## monoclinic PbZn3S2Se2 in Pm, no. 6
HISS results
remark: without LO-TO splitting
highest Γ-point phonon frequency: 335 1/cm

## ramsdellite TiO2 in Pnma
r2SCAN results
lattice parameter a: 9.403 Å
length of lattice vector b: 2.960 Å
c-axis lattice parameter: 4.887 Å
crystallographic density D_x: 3.901 g/cm^3
mean NN distance: 1.878 Å
minimum first-shell distance around O: 1.868 Å
experiment: a = 9.459, b = 2.958, c = 4.902 Å (diffraction, on the paper's own axes), density = 3.87 g/cm³ (TiO2-R (ramsdellite))

## tetragonal TiSi4C5 in I-4, no. 82
PET-OMAD-S (machine-learned potential) results
lowest ω_opt(Γ) (< 0 if imaginary): 275.0 1/cm

## SrZn2O3 in Immm
r2SCAN results
theoretical band-gap energy: 1.87 eV

## rhombohedral Y-Zn-Al compound YZn2Al in R-3m, no. 166, cell parameters taken from YPd2Al
PBEsol results
density of states within about 0.2 eV of the Fermi energy: 0.396 states/eV per atom
mean carrier speed at the Fermi energy: 6.215 10⁵ m/s
isotropically averaged Drude plasma energy: 5.090 eV
ħω_p,ab: 4.665 eV
bare c-axis plasma frequency ω_p,c: 5.848 eV
directionally averaged resistivity–mean free path product: 13.76 10⁻¹⁶ Ω m²

## trigonal calcium yttrium sulfide Ca2YS3 in P-3m1, no. 164, under uniaxial strain of -3% in the [0001] direction
r2SCAN results
mean transverse strain ε_trans: 0.852 %

## tetragonal BaHgPH in P4/nmm, no. 129
PBEsol results
VRH shear modulus G: 18.96 GPa
Young's modulus (Voigt–Reuss–Hill average): 49.56 GPa
elastic stiffness constant C11: 97.16 GPa
elastic stiffness constant C12: 29.94 GPa
elastic stiffness constant C13: 33.85 GPa
elastic stiffness constant C33: 38.70 GPa

## trigonal ordered CsLaS0.5Se1.5 in P3m1, no. 156, (0001) biaxial strain, ε = +1.5%
r2SCAN results
static dielectric constant κ: 12.3